ordered Sn0.25Ge0.75 (space group P-3m1, #164), substitutional indium impurity at the germanium site (site 2 of 3), 1 in 24 / DFT (r2SCAN) / length of lattice vector a: 4.177 Å / lattice parameter c: 13.85 Å / doped-site bond distance d_avg, averaged over the 4 nearest neighbours: 2.700 Å / atomic volume change ΔΩ/Ω0: 1.248 %
Ta2N (space group I41/amd, #141) / DFT-PBEsol / length of lattice vector a: 4.372 Å / lattice parameter c: 8.130 Å / ρ_calc: 16.07 g/cc / avg. NN distance rNN: 2.143 Å / shortest interatomic distance: 2.143 Å; vs experiment: Ta2N (hexagonal): density = 15.78 g/cm³
Cu8Ag6PtNi (space group Pm, #6) / EAM (force field) / bulk modulus K: 116 GPa
InAl2Sb3 (space group P3m1), neutral In-on-Sb antisite (next to 1 Al and 3 In), 24-atom cell / PBEsol+D3 / calculated E_LUMO − E_HOMO: 0.000 eV
2H-WSe2 / rev-vdW-DF2 / avg. NN distance rNN: 2.544 Å / length of lattice vector a: 3.302 Å / lattice parameter c: 13.11 Å / average distance between Se and its 3 nearest neighbours: 2.544 Å; vs experiment: a = 3.282, c = 12.96 Å (2H hexagonal, quoted from earlier work)
PbAu2Ca2 (space group P4/mbm, #127) / DFT (LDA) / V/N: 23.3 A^3/atom; vs experiment: volume = 24.72 Å³/atom (293 K, diffraction)
TaSi2 (space group Fddd, #70), neutral interstitial boron atom, 36-atom cell / DFT-PBE / mean density of states in a window of roughly ±0.4 eV centred on EF: 0.325 states/eV per atom
ordered KBr0.5I0.5 (110) (space group P4/mmm, #123), 5.9 Å film / PBE+rVV10L / electron affinity (EA): 1.99 eV